Simulation summary

Within PBEsol, Sn2CuCoNb2 (P3m1, No. 156) (uniaxial strain ε = +4.5% along [1-100]) is found to have a lattice constant a of 4.492 Å, a lattice constant c of 5.712 Å, a density of 9.295 g/cm³, a mean distance to the nearest neighbour of 2.645 Å, a shortest distance from Cu to its first shell of neighbours of 2.543 Å and a longest distance from Cu to its first shell of neighbours of 2.896 Å.

Within PBEsol, Cr2NaK3O8 (P-3m1, No. 164) (uniaxial strain ε = +3% along [0001]) is found to have a lattice constant a of 5.791 Å, a lattice constant c of 7.709 Å, a density of 2.761 g/cm³, a mean distance to the nearest neighbour of 1.930 Å, a shortest distance from K to its first shell of neighbours of 2.638 Å and a longest distance from K to its first shell of neighbours of 2.931 Å. As measured, unstrained Cr2NaK3O8 (P-3m1) has a = 5.858, c = 7.523 Å. As measured, unstrained Cr2NaK3O8 (hexagonal, P-3m1) has a density of 2.767 g/cm³.

Within r2SCAN, LaPb2NbO6 (P4/mmm) is found to have a lattice constant a of 4.345 Å, a lattice constant c of 8.591 Å, a density of 7.600 g/cm³ and a mean distance to the nearest neighbour of 2.251 Å.

Within r2SCAN+D3(BJ), MoW2S6 (P3m1, No. 156) (-3% equibiaxial strain in (0001)) is found to have a lattice constant a of 3.075 Å, a lattice constant c of 18.84 Å, a density of 7.063 g/cm³, a mean distance to the nearest neighbour of 2.384 Å, a shortest distance from S to its first shell of neighbours of 2.380 Å and a longest distance from S to its first shell of neighbours of 2.386 Å.

Within r2SCAN, Ti3HfSi4 (Pm, No. 6) is found to have a lattice constant a of 5.059 Å, a lattice constant b of 3.666 Å, a lattice constant c of 6.615 Å, a density of 5.880 g/cm³, a mean distance to the nearest neighbour of 2.500 Å and a β of the conventional cell of 90.50 °.

HAsTe3 (R-3, No. 148) was studied in PBE+D3(BJ), where its lattice constant a equals 7.156 Å, its lattice constant c equals 15.30 Å, its density equals 6.736 g/cm³, its mean distance to the nearest neighbour equals 2.381 Å, its shortest distance from As to its first shell of neighbours equals 2.878 Å and its longest distance from As to its first shell of neighbours equals 2.936 Å.

Sn3SiGe2 (Imm2, No. 44) (+1% equibiaxial strain in (001)) was studied in PBEsol, where its lattice constant a equals 4.309 Å, its lattice constant b equals 4.335 Å, its lattice constant c equals 18.13 Å, its density equals 5.193 g/cm³, its mean distance to the nearest neighbour equals 2.596 Å and its shortest distance from Si to its first shell of neighbours equals 2.506 Å.

PbSnSe2 (R-3m, No. 166) (-1.2% equibiaxial strain in (10-10)) was studied in PBEsol, where its lattice constant a equals 4.283 Å, its lattice constant c equals 20.64 Å, its density equals 7.438 g/cm³, its mean distance to the nearest neighbour equals 2.980 Å, its shortest distance from Sn to its first shell of neighbours equals 2.963 Å and its longest distance from Sn to its first shell of neighbours equals 2.978 Å.

Within PBEsol, WReO6 (P4/mmm) (+2% uniaxial strain along [001]) is found to have a lattice constant a of 5.350 Å, a lattice constant c of 3.861 Å, a density of 7.004 g/cm³, a mean distance to the nearest neighbour of 1.893 Å, a shortest distance from O to its first shell of neighbours of 1.876 Å and a longest distance from O to its first shell of neighbours of 1.930 Å.

W3NbSe8 (Pmm2, No. 25) (uniaxial strain ε = -3% along [100]) was studied in r2SCAN+D3(BJ), where its lattice constant a equals 3.239 Å, its lattice constant b equals 12.99 Å, its lattice constant c equals 5.823 Å, its density equals 8.647 g/cm³, its mean distance to the nearest neighbour equals 2.527 Å and its shortest distance from Se to its first shell of neighbours equals 2.522 Å.

Within PBE, L12 SnPt3 (at 8 GPa) is found to have a lattice constant a of 4.011 Å, a density of 18.11 g/cm³, a mean distance to the nearest neighbour of 2.837 Å, a shortest distance from Pt to its first shell of neighbours of 2.837 Å, a longest distance from Pt to its first shell of neighbours of 2.837 Å and a change in volume of -3.579 %. Experiment gives SnPt3 (Pm-3m) at ambient pressure a = 4 Å (diffraction).

In9Al2GaTe3Se9 (P31m) (-1% biaxial strain in the (0001) plane) was studied in PBE+D3(BJ), where its lattice constant a equals 6.924 Å, its lattice constant c equals 17.00 Å, its density equals 5.295 g/cm³, its mean distance to the nearest neighbour equals 2.647 Å, its shortest distance from Ga to its first shell of neighbours equals 2.627 Å and its longest distance from Ga to its first shell of neighbours equals 2.681 Å.

VNbTa2O10 (Pm, No. 6) (uniaxial strain ε = -0.75% along [001]) was studied in PBE, where its lattice constant a equals 3.965 Å, its lattice constant b equals 3.818 Å, its lattice constant c equals 12.69 Å, its density equals 5.753 g/cm³, its mean distance to the nearest neighbour equals 1.842 Å and its shortest distance from Ta to its first shell of neighbours equals 1.850 Å.

Within r2SCAN, rubidium tetrafluoroferrate(III) (P4/mmm, No. 123) (+3% equibiaxial strain in (001)) is found to have a lattice constant a of 3.999 Å, a lattice constant c of 6.320 Å, a density of 3.571 g/cm³, a mean distance to the nearest neighbour of 2.117 Å, a shortest distance from Rb to its first shell of neighbours of 3.110 Å and a longest distance from Rb to its first shell of neighbours of 3.110 Å.

Within r2SCAN, ZnK6Se4 (P6_3mc, No. 186) (+0.75% equibiaxial strain in (0001)) is found to have a lattice constant a of 10.27 Å, a lattice constant c of 7.841 Å, a density of 2.857 g/cm³, a mean distance to the nearest neighbour of 2.947 Å, a shortest distance from Se to its first shell of neighbours of 2.531 Å and a longest distance from Se to its first shell of neighbours of 2.543 Å.

Within PBEsol, a sheet of InSbSTe2 is found to have a lattice constant a of 4.125 Å, a mean distance to the nearest neighbour of 2.825 Å and a height between the outermost atoms of 6.753 Å.

Within r2SCAN, Al4ThC4 (I4/m, No. 87) is found to have a lattice constant a of 8.222 Å, a lattice constant c of 3.332 Å, a density of 5.720 g/cm³ and a mean distance to the nearest neighbour of 2.065 Å.

Within r2SCAN, beta-K2CO3 (C2/c) (+0.5% uniaxial strain along [010]) is found to have a lattice constant a of 5.590 Å, a lattice constant b of 10.10 Å, a lattice constant c of 6.725 Å, a density of 2.463 g/cm³, a mean distance to the nearest neighbour of 1.773 Å and a shortest distance from O to its first shell of neighbours of 1.297 Å. Measurements on unstrained K2CO3 (monoclinic, P21/c) find a density of 2.428 g/cm³ (292 K).

WSeTe (P-6m2) (+1% biaxial strain in the (0001) plane) was studied in rev-vdW-DF2, where its lattice constant a equals 3.449 Å, its lattice constant c equals 13.55 Å, its density equals 9.286 g/cm³, its mean distance to the nearest neighbour equals 2.650 Å, its shortest distance from Se to its first shell of neighbours equals 2.577 Å and its longest distance from Se to its first shell of neighbours equals 2.577 Å.

Within PBEsol, Cu4BN2Cl (P4/mmm, No. 123) is found to have a lattice constant a of 3.922 Å, a lattice constant c of 6.140 Å, a density of 5.776 g/cm³ and a mean distance to the nearest neighbour of 1.863 Å.

Within PBE, MoVHf2Si4 (Pmmm, No. 47) is found to have a lattice constant a of 3.662 Å, a lattice constant b of 4.561 Å, a lattice constant c of 7.478 Å, a density of 8.192 g/cm³ and a mean distance to the nearest neighbour of 2.571 Å.

Within r2SCAN, GaCu2Ag (P4/mmm, No. 123) (+1% equibiaxial strain in (001)) is found to have a lattice constant a of 2.986 Å, a lattice constant c of 6.189 Å, a density of 9.165 g/cm³, a mean distance to the nearest neighbour of 2.576 Å, a shortest distance from Ga to its first shell of neighbours of 2.531 Å and a longest distance from Ga to its first shell of neighbours of 2.531 Å.

Within r2SCAN, Hg3Cd3S5Se (P3m1, No. 156) (-2% equibiaxial strain in (0001)) is found to have a lattice constant a of 4.129 Å, a lattice constant c of 20.98 Å, a density of 6.315 g/cm³, a mean distance to the nearest neighbour of 2.551 Å, a shortest distance from S to its first shell of neighbours of 2.534 Å and a longest distance from S to its first shell of neighbours of 2.559 Å.

Al3ScN4 (P3m1, No. 156) was studied in PBEsol, where its lattice constant a equals 3.199 Å, its lattice constant c equals 10.25 Å, its density equals 3.325 g/cm³, its mean distance to the nearest neighbour equals 1.916 Å, its shortest distance from Al to its first shell of neighbours equals 1.888 Å and its longest distance from Al to its first shell of neighbours equals 1.930 Å.

Within rev-vdW-DF2, Sn2PbO3 (P4/nmm, No. 129) is found to have a lattice constant a of 3.899 Å, a lattice constant c of 14.88 Å, a density of 7.233 g/cm³ and a mean distance to the nearest neighbour of 2.267 Å.

Within PBE, Ni2NbZr3 (Fd-3m, No. 227) is found to have a lattice constant a of 12.00 Å.

Ga4N3As (P3m1) (-3% uniaxial strain along [1-100]) was studied in LDA, where its lattice constant a equals 3.238 Å, its lattice constant c equals 11.38 Å, its density equals 6.246 g/cm³, its mean distance to the nearest neighbour equals 1.991 Å, its shortest distance from As to its first shell of neighbours equals 2.310 Å and its longest distance from As to its first shell of neighbours equals 2.462 Å.

Within rev-vdW-DF2, PtBrCl (Cc, No. 9) (+0.5% equibiaxial strain in (010)) is found to have a lattice constant a of 12.23 Å, a lattice constant b of 3.743 Å, a lattice constant c of 6.863 Å, a density of 6.775 g/cm³, a mean distance to the nearest neighbour of 2.375 Å and a shortest distance from Br to its first shell of neighbours of 2.438 Å.

Within PBE, Cd4S3Se (Amm2, No. 38) (uniaxial strain ε = -1.5% along [010]) is found to have a lattice constant a of 4.240 Å, a lattice constant b of 8.357 Å, a lattice constant c of 12.13 Å, a density of 4.829 g/cm³, a mean distance to the nearest neighbour of 2.577 Å and a shortest distance from Cd to its first shell of neighbours of 2.557 Å.

NbTaLi2O6 (I4mm, No. 107) was studied in PBEsol, where its lattice constant a equals 5.521 Å, its lattice constant c equals 8.071 Å, its density equals 5.181 g/cm³, its mean distance to the nearest neighbour equals 1.930 Å, its shortest distance from Li to its first shell of neighbours equals 2.090 Å and its longest distance from Li to its first shell of neighbours equals 2.090 Å.

Within PBE, B6N5P (Cm) is found to have a lattice constant a of 10.02 Å, a lattice constant b of 2.665 Å, a lattice constant c of 6.442 Å, a density of 3.334 g/cm³, a mean distance to the nearest neighbour of 1.604 Å and a β of the conventional cell of 106.2 °.

Al5CuCo (Cm, No. 8) (-0.5% equibiaxial strain in (010)) was studied in PBEsol, where its lattice constant a equals 8.729 Å, its lattice constant b equals 2.812 Å, its lattice constant c equals 7.992 Å, its density equals 4.363 g/cm³, its mean distance to the nearest neighbour equals 2.530 Å and its shortest distance from Al to its first shell of neighbours equals 2.476 Å.